Q: What does PBEsol+D3 give for Ca2AgAs in Fm-3m?
A: The computed bandgap is 0.00 eV.

Task: estimate the optB88-vdW result for Ti6HfAl in P-6m2.
Answer: computed bandgap 0.00 eV

Task: estimate the hybrid DFT (HSE06) result for Ba2Sr2Ag in P4/mmm.
Answer: computed bandgap 0.00 eV

Q: What does hybrid DFT (HSE06) give for Ti6MoAlC4 in P-6m2?
A: The computed bandgap is 0.00 eV.

Task: estimate the r²SCANh result for CaMo2O4 in I41/amd (+2.4% uniaxial strain along [100]).
Answer: computed bandgap 1.90 eV

Task: estimate the DFT (r2SCAN) result for YAu2AgGa2 in P-3m1.
Answer: computed bandgap 0.00 eV

Task: estimate the hybrid DFT (HSE06) result for FeRh3Al2 in P4/mmm (+1.5% uniaxial strain along [100]).
Answer: computed bandgap 0.00 eV

Q: What does DFT (LDA) give for Au2Sb in P6_3/mmc?
A: The computed bandgap is 0.00 eV.

Task: estimate the HISS result for YCuMnGe2 in I-4m2 (-1.5% uniaxial strain along [110]).
Answer: computed bandgap 0.00 eV

Task: estimate the DFT-PBEsol result for ZrSnO4 in Cmmm (at 2 GPa).
Answer: computed bandgap 2.26 eV

Task: estimate the optB88-vdW result for Hg2Zn3S2Te3 in Imm2 (+2% uniaxial strain along [100]).
Answer: computed bandgap 0.00 eV

Q: What does TM give for monoclinic ZrO2 in P21/c (at 10 GPa)?
A: The computed bandgap is 4.26 eV.
When ZrO2 (P21/c) at ambient pressure is measured, the band gap is 5.5 eV.

Q: What does hybrid DFT (HSE06) give for TiW2RuN2 in Imm2?
A: The computed bandgap is 0.00 eV.

Task: estimate the vdW-DF3-opt2 result for BaNiGa2 in R-3m.
Answer: computed bandgap 0.00 eV

Task: estimate the hybrid DFT (HSE06) result for Ca2AuBi in Fm-3m (-1.5% biaxial strain in the (001) plane).
Answer: computed bandgap 0.00 eV

Task: estimate the hybrid DFT (HSE06) result for Ba3SrTa2O9 in P-3m1.
Answer: computed bandgap 4.97 eV

Q: What does mTASK give for boron nitride in F-43m (+0.5% biaxial strain in the (111) plane)?
A: The computed bandgap is 5.56 eV.
Experimentally, unstrained BN (zincblende, F-43m) has a band gap of 6.4 eV (300 K, indirect).

Task: estimate the evGW@r²SCAN result for In3Ga2P2Sb3 in C2 (+1.6% biaxial strain in the (010) plane, other dimensions held).
Answer: computed bandgap 0.65 eV

Q: What does hybrid DFT (HSE06) give for Na6OTe2 in P-3m1?
A: The computed bandgap is 2.26 eV.

Q: What does DFT (LDA) give for HfAuGa in P-6m2?
A: The computed bandgap is 0.00 eV.

Task: estimate the DFT (LDA) result for Hf2NbGe in P4/mmm.
Answer: computed bandgap 0.00 eV

Q: What does hybrid DFT (HSE06) give for In5NP4 in R3m (-3% uniaxial strain along [0001])?
A: The computed bandgap is 0.21 eV.

Task: estimate the SOGGA result for BeCdO2 in I-42d (at 6 GPa).
Answer: computed bandgap 1.53 eV

Q: What does AK13 give for K4SSe in R-3m?
A: The computed bandgap is 6.30 eV.

Q: What does DFT (r2SCAN) give for Cd3Te2Cl2 in I213?
A: The computed bandgap is 2.08 eV.

Q: What does r²SCAN-L give for MgTaCu4 in F-43m?
A: The computed bandgap is 0.00 eV.

Task: estimate the hybrid DFT (HSE06) result for Ba2AgCu in R3m (-2% biaxial strain in the (11-20) plane).
Answer: computed bandgap 0.00 eV

Q: What does HSE12 give for InTi2C in R3m (on the lattice of MgTi2C)?
A: The computed bandgap is 0.00 eV.
In experiments on unstrained InTi2C (P63/mmc), the band gap is 0 eV (a metal, no gap).

Q: What does r²SCAN+rVV10 give for GaAlTeS in P3m1?
A: The computed bandgap is 1.25 eV.

Task: estimate the DFT-PBEsol result for MgZnTe2 in P-4m2 (+1.2% uniaxial strain along [001]).
Answer: computed bandgap 1.51 eV

Task: estimate the HSEsol result for ZrMg2Ga in I4/mmm (on the lattice of ZrIn2Ga).
Answer: computed bandgap 0.00 eV

Task: estimate the DFT-PBEsol result for HfTi2Cr in Immm.
Answer: computed bandgap 0.00 eV